According to DFT (r2SCAN), Pb4S3Se (R-3m) has a volume of 27.3 Å³/atom. According to DFT (PBE), In3Ga5P8 (P3m1) has a volume of 22.9 Å³/atom. According to DFT (PBEsol), Ti3HfCN3 (Amm2) has a volume of 10.0 Å³/atom. According to SevenNet-l3i5 (machine-learned potential), W2CrN3 (P-6m2) (remark: not the ground state) has a volume of 9.8 Å³/atom. According to PET-OMat-S (machine-learned potential), B2NP (R3m) has a volume of 8.8 Å³/atom. At the DFT (PBEsol) level, AlGa2InO6 (Cm) (+1.5% biaxial strain in the (001) plane) shows a volume of 11.4 Å³/atom. At the PBE+D3(BJ) level, BiIn2F (P4/nmm) (-0.8% biaxial strain in the (001) plane) shows a volume of 25.2 Å³/atom. In experiments on unstrained LaTaO4 (Cmc21), the volume is 13.61 Å³/atom (diffraction). At the PET-MAD-S 1.6+D3(BJ) (machine-learned potential) level, orthorhombic lanthanum tantalate (+1% biaxial strain in the (001) plane) shows a volume of 13.6 Å³/atom. At the PET-MAD-S 1.6 (machine-learned potential) level, Ir2N (P6_3/mmc) shows a volume of 11.7 Å³/atom. At the MACE-MPA-0 (machine-learned potential) level, Fe2Sr3O5 (Immm) shows a volume of 15.2 Å³/atom. According to PET-OMat-S (machine-learned potential), Hg3PbSeTe3 (P4/mmm) has a volume of 29.8 Å³/atom. According to rVV10, Al4Ga2N3Sb3 (P3m1) (at 2 GPa) has a volume of 17.9 Å³/atom.